Formula & Space group & observed & Functional & Result \\
\hline
VOCl (vanadium(III) oxide chloride) & Pmmn, orthorhombic & ordered moment = 1.48 μB (orthorhombic, for V, 4 K) & HSEsol & spin moment per V atom 1.50 μ_B \\
V$_{5}$Ge$_{3}$ & I4/mcm, tetragonal & - & r²SCANh & spin moment per V atom 1.69 μ_B \\
Heusler SnVNi$_{2}$ & Fm$\bar{3}$m, cubic & - & vdW-DF3-opt2 & spin moment per V atom 0.94 μ_B \\
SnVRh$_{2}$ & I4/mmm, tetragonal & - & BLYP & spin moment per V atom 1.36 μ_B \\
cubic Laves phase V$_{2}$Hf & - & - & vdW-DF3-opt2 & spin moment per V atom 0.00 μ_B \\
O3-VLiO$_{2}$ & - & - & r²SCAN+D3 & spin moment per V atom 1.39 μ_B \\
VRu$_{2}$Si & Fm$\bar{3}$m, cubic & - & BLYP & spin moment per V atom 0.87 μ_B \\
Au$_{2}$V & Cmcm, orthorhombic & - & vdW-DF3-opt2 & spin moment per V atom 1.82 μ_B \\
V$_{4}$GaS$_{8}$ & F$\bar{4}$3m, cubic & V4GaS8 (R3m): ordered moment = 0.3 μB (for V, the larger of two sites' moments, at 1.5 K, by neutron diffraction, on a powder) & PBE & spin moment per V atom 0.70 μ_B \\
V & Im-3m & - & vdW-DF3-opt2 & spin moment per V atom 0.00 μ_B \\
V$_{6}$BaO$_{11}$ & P6$_{3}$/mmc, hexagonal & - & RPBE & spin moment per V atom 1.35 μ_B \\
VCo3 & P63/mmc & - & revPBE & spin moment per V atom 0.00 μ_B; spin moment per Co atom 0.00 μ_B \\